Computed values

formula  symmetry  case  method  volume [Å³/atom]  experiment
CO₂  No. 46  -  PBE+D3(BJ)  9.2  CO2 (Pa-3): volume = 14.82 Å³/atom (150 K, diffraction)
Hg3S2Se  P3m1  at 2 GPa  GGA-PBE  27.1  -
MgZn₅O₆  No. 21  +3% uniaxial strain parallel to [001]  SevenNet-0 (machine-learned potential)  12.5  -
Sr₂HfTiO₆  No. 123  under an applied pressure of 3 GPa  GGA-PBEsol  12.6  -
Cu₂ZnPbS₄  No. 121  -  PET-OMAD-S (machine-learned potential)  20.1  -
FeB-type TiSi  No. 62  +0.75% uniaxial strain parallel to [001]  AM05  14.6  -
In3Al  P4/mmm  -  GGA-PBEsol  23.4  -
Cu₄AlGa₃O₈  No. 164  -  LDA  10.5  -